Q: What does HSE06 hybrid DFT give for ordered AlP₀.₅Sb₀.₅ (space group R3m) (+0.75% uniaxial strain along [0001])?
A: The average volume per atom is 24.8 A^3/atom.

Q: What does SCAN give for Ba2Ge (space group Fm-3m)?
A: The average volume per atom is 43.2 A^3/atom.
When Ba2Ge (Pnma) is measured, the volume is 38.42 Å³/atom (diffraction).

Q: What does r2SCAN meta-GGA give for Ge1 Zn1 Zr2 (space group P4/mmm)?
A: The average volume per atom is 18.5 A^3/atom.

Task: estimate the r2SCAN meta-GGA result for ordered Ga₀.₂₅Al₀.₇₅As₀.₂₅Sb₀.₇₅ (space group R3m) (+3% uniaxial strain along [1-100]).
Answer: average volume per atom 28.1 A^3/atom